Simulation summary

* triclinic C12H8Cl3NO2S [P-1]: r2SCAN+rVV10 formation energy -0.2 eV/atom
* monoclinic FeCr2O8(NO2) [C2/m]: r2SCAN+U+rVV10 formation energy -1.2 eV/atom
* BaAl4Te7 [Pmn21]: r2SCAN+rVV10 formation energy -0.8 eV/atom
* tetragonal Mg2Pd6B [P4/mmm]: r2SCAN meta-GGA formation energy -0.5 eV/atom
* Zr5Mo [C2/m]: r2SCAN meta-GGA formation energy 0.0 eV/atom
* DyZn [Pm-3m]: r2SCAN meta-GGA formation energy -0.4 eV/atom
* PbCd(BO3)2 [R-3]: r2SCAN meta-GGA formation energy -1.9 eV/atom
* monoclinic C6H6CoN8O4 [C2/c]: r2SCAN+rVV10 formation energy -0.2 eV/atom
* C15b ZrNi5: r2SCAN meta-GGA formation energy -0.3 eV/atom; vs experiment: formation enthalpy = -210 kJ/mol
* trigonal Sc4In2CN [P-3m1]: r2SCAN meta-GGA formation energy -1.0 eV/atom
* orthorhombic NaEuPO4 [Cmcm]: r2SCAN meta-GGA formation energy -2.8 eV/atom
* monoclinic CeTiO3Cl [C2/m]: r2SCAN+U formation energy -3.4 eV/atom